First-principles data

compound	space group	system	functional	remark	result	measured
Ga₃NAsSb (010)	Imm2	5.9 Å thin film	DFT (LDA)	doubtful: the k-mesh, or the interpolation on it, may be too coarse	mean density of states in a window of roughly ±0.2 eV centred on EF 0.171 states/eV per atom	-
BiPd₂	P6̄2m	-	DFT-HSE06	-	calculated band gap Eg 0.00 eV	BiPd2 (phase not stated): band gap = 0 eV (a metal, no gap)
ζ-Nb₂O₅	-	Ge incorporated on the Nb sublattice (GeNb), 1/8 substitution	mBEEF	doubtful: it includes the strain energy of another functional's geometry	substitution energy E_sub 6.38 eV	-
Al2PN	Cm	(010) surface, 5.2 Å film	DFT-PBEsol	-	ionisation energy 5.51 eV	-
Rh₉MoTa₂	P4/mmm	neutral Rh vacancy (VRh) (site 4 of 4), 48-atom supercell	DFT-PBEsol	-	mean density of states in a window of roughly ±0.4 eV centred on EF 0.644 states/eV per atom	-
CuAuPt₄ (110)	P4/mmm	3.9 Å thin film	r²SCAN+SOC	-	surface energy σ 1.94 J/m2	-
CaSr₃Ba₂O₆	C2	-	DFT-r2SCAN	-	mean atomic volume 18.0 A^3/atom	-
InSeO₃F (001)	P1̄	13.1 Å thin film	DFT-PBEsol	-	ionisation energy 7.03 eV	-
AlGa₂Sb₃	Pmm2	Mg incorporated on the Ga sublattice (MgGa) (site 2 of 3), x_Mg = 6.25%	DFT-r2SCAN	-	cell parameter a 4.346 Å; unit-cell edge length b 13.09 Å; unit-cell parameter c 6.163 Å; average bond length at the dopant site (4 nearest neighbors) 2.751 Å; change in average atomic volume 0.545 %	-
ZnSnAsSb	Cc	-	DFT-PBEsol	-	mean atomic volume 27.9 A^3/atom	-
TiZr₂N (101̄0)	P6₃/mmc	11.0 Å thin film	r²SCAN+D3(BJ)	-	work function 3.44 eV	-
ScZr8	-	(001) film, about 9 Å thick, with Lu for the outermost Sc	DFT-HSE06	-	work function 3.76 eV	-
Hg₃Cd₂Te₅	Imm2	-	DFT-PBEsol	-	GH 14.01 GPa; Young's modulus E in the Hill approximation 37.80 GPa; VRH Poisson's ratio 0.349; aggregate compressional wave velocity VP 2.920 km/s; aggregate shear-wave velocity VS 1.407 km/s; θD from the mean sound velocity 144.9 K	-
CuHf₂Ge (010)	P2₁/m	11.2 Å thin film	DFT-r2SCAN	-	surface energy σ 2.10 J/m2	-
InLa₂Si₂	P4/mbm	neutral Si vacancy (VSi), 30-atom supercell	optB86b-vdW	-	mean density of states in a window of roughly ±0.4 eV centred on EF 0.504 states/eV per atom	-
cubic CaGeO₃ perovskite	-	-	DFT (LDA)	-	aggregate compressional wave velocity VP 8.592 km/s; aggregate shear-wave velocity VS 5.055 km/s; θD from the mean sound velocity 770.3 K	CaGeO3 (perovskite, Pnma): longitudinal speed of sound = 8.15 km/s (isotropic aggregate value), transverse speed of sound = 4.59 km/s (isotropic aggregate)
Heusler AlCo₂Nb	-	Fe incorporated on the Co sublattice (FeCo), 1/16 substitution	optB88-vdW	-	mean density of states in a window of roughly ±0.4 eV centred on EF 0.534 states/eV per atom; spin polarisation near the Fermi level 24.24 %; total spin moment ms of the cell 15.1 μB; highest spin moment of any atom 0.970 μB	-
Mo₃W₂S₆Se₄	Cm	neutral W vacancy (VW) (next to 3 S and 3 Se), 30-atom supercell	r²SCAN+D3(BJ)	-	mean outward displacement of first-shell atoms from the defect site 0.039 Å; greatest distance moved by any host atom 0.365 Å	-
Ni₃Co₃Cr₂	Pmmm	-	r²SCAN+rVV10	-	mean density of states in a window of roughly ±0.4 eV centred on EF 1.194 states/eV per atom; spin polarisation near the Fermi level 23.80 %; highest spin moment of any atom 2.193 μB	-
SnVNb₁₄	P4/mmm	neutral Nb vacancy (Vac_Nb) (site 1 of 5), 32-atom supercell	DFT-r2SCAN	-	mean outward displacement of first-shell atoms from the defect site -0.093 Å; greatest distance moved by any host atom 0.113 Å	-
CoZrSi (100)	Pnma	9.6 Å thin film	vdW-DF-cx	-	mean density of states in a window of roughly ±0.2 eV centred on EF 0.707 states/eV per atom	-
GaSe	P-6m2	Mg substituting for Se (site 2 of 2), 1 in 16	TASK	-	calculated largest spacing between adjacent energy levels near the Fermi level 0.389 eV; calculated occupied-unoccupied gap 0.000 eV	undoped GaSe (P-6m2): band gap = 2.1 eV (10 K, indirect gap)
In₄AuPd (101)	P4/mmm	14.9 Å thin film	DFT-r2SCAN	-	surface energy σ 0.76 J/m2	-
Pd₄InSb₃ (010)	Imm2	11.2 Å thin film	DFT-r2SCAN	-	mean density of states in a window of roughly ±0.2 eV centred on EF 0.612 states/eV per atom	-
Mo2W2Pd7Pt	Pmm2	-	PET-OMat-S (machine-learned potential)	-	bulk modulus B 218 GPa	-
Bi₂HgCaBa	Cmc2₁	-	SevenNet-l3i5 (machine-learned potential)	-	lowest zone-center optical phonon frequency (negative if imaginary) 18.74 cm⁻¹	-
TiTa2W5	I4/mmm	Mn substituting for Ti, 1 in 4	DFT-HSE06	-	substitution energy E_sub 1.71 eV	-
antiferrodistortive TiSrO₃	-	Mg incorporated on the Ti sublattice (MgTi), 1/8 substitution	GAM	-	substitution energy E_sub 5.08 eV	-
CaGe₂	P3̄m1	neutral Ge vacancy (VGe) (site 2 of 4), 36-atom host supercell, Ge-rich regime	DFT-r2SCAN	-	formation energy E_f 2.31 eV	-
NiPt₂Mg	I4/mmm	-	SevenNet-l3i5 (machine-learned potential)	-	formation energy from the elements -0.48 eV/atom	-
AlCd₂AgO₄ (100)	I4̄2m	7.6 Å thin film	HSE12s	doubtful: this k-mesh is coarse for a metal	ionisation energy 7.68 eV	-
Sn₅Te₆ (110)	C2/m	12.4 Å thin film	DFT-PBEsol	-	work function 4.63 eV	-